DFT results

According to Tersoff (force field), Ge3Si (P-3m1) (-1% biaxial strain in the (11-20) plane) (remark: without LO-TO splitting) has a highest Γ-point phonon frequency of 439 1/cm.

According to SevenNet-l3i5+D3(BJ) (machine-learned potential), InAl3O6 (R3) (remark: without LO-TO splitting) has a highest Γ-point phonon frequency of 712 1/cm.

According to MACE-MPA-0 (machine-learned potential), Ge2SnSiO8 (Immm) (remark: without LO-TO splitting) has a highest Γ-point phonon frequency of 823 1/cm.

According to PET-OMat-S+D3(BJ) (machine-learned potential), HfSSe (P2/m) (-0.5% uniaxial strain along [001]) (remark: without LO-TO splitting) has a highest Γ-point phonon frequency of 313 1/cm.

At the EAM (force field) level, Fe7Co4Ni3 (P4mm) (remark: without LO-TO splitting) shows a highest Γ-point phonon frequency of 284 1/cm.

According to PET-OMat-S (machine-learned potential), CsBaSb4 (Pm) (remark: without LO-TO splitting) has a highest Γ-point phonon frequency of 162 1/cm.

At the MACE-MPA-0 (machine-learned potential) level, CoPt (Pm-3m) (remark: without LO-TO splitting) shows a highest Γ-point phonon frequency of 173 1/cm.

According to SevenNet-l3i5 (machine-learned potential), wurtzite HgTe (ε_biax = +1.2% in the (11-20) plane) (remark: without LO-TO splitting) has a highest Γ-point phonon frequency of 125 1/cm. In experiments on HgTe (zinc blende, F-43m), the highest zone-centre phonon is 116 cm⁻¹ (film, 1.5 K, resonant Raman scattering).

At the PBE+D3(BJ) level, chloromagnesite (MgCl2) (biaxially strained by +2.4% in the (0001) plane, cell otherwise fixed) (remark: without LO-TO splitting) shows a highest Γ-point phonon frequency of 327 1/cm.

At the PBEsol level, HfRuSi (F-43m) (remark: without LO-TO splitting) shows a highest Γ-point phonon frequency of 237 1/cm.

At the PBE+D4 level, InAlAsSb (Pmm2) (ε_biax = +1% in the (001) plane) (remark: without LO-TO splitting) shows a highest Γ-point phonon frequency of 322 1/cm.

According to PBEsol, Ta2NbN3 (R32) (ε_biax = +1.6% in the (10-10) plane) (remark: without LO-TO splitting) has a highest Γ-point phonon frequency of 570 1/cm.

At the MACE-MPA-0 (machine-learned potential) level, HfZrSi2O8 (I-4m2) (ε_biax = -1.5% in the (001) plane) (remark: without LO-TO splitting) shows a highest Γ-point phonon frequency of 981 1/cm. Experiment gives unstrained HfZrSi2O8 (alloy, I41/amd) a highest zone-centre phonon of 1014 cm⁻¹ (Raman spectroscopy).

According to PET-MAD-S 1.6 (machine-learned potential), Au2ZnHfS4 (I-42m) (remark: without LO-TO splitting) has a highest Γ-point phonon frequency of 372 1/cm.

At the r2SCAN+rVV10 level, Li2SnN2 (P-3m1) (applied [0001]–[1-100] shear of +3.38%) (remark: without LO-TO splitting) shows a highest Γ-point phonon frequency of 601 1/cm.

According to GFN1-xTB (tight binding), wurtzite InAs (P63mc) (-2.4% biaxial strain in the (11-20) plane) (remark: without LO-TO splitting) has a highest Γ-point phonon frequency of 244 1/cm. Measurements on InAs (P63mc) find a highest zone-centre phonon of 217.2 cm⁻¹ (nanostructure, 78 K, Raman scattering).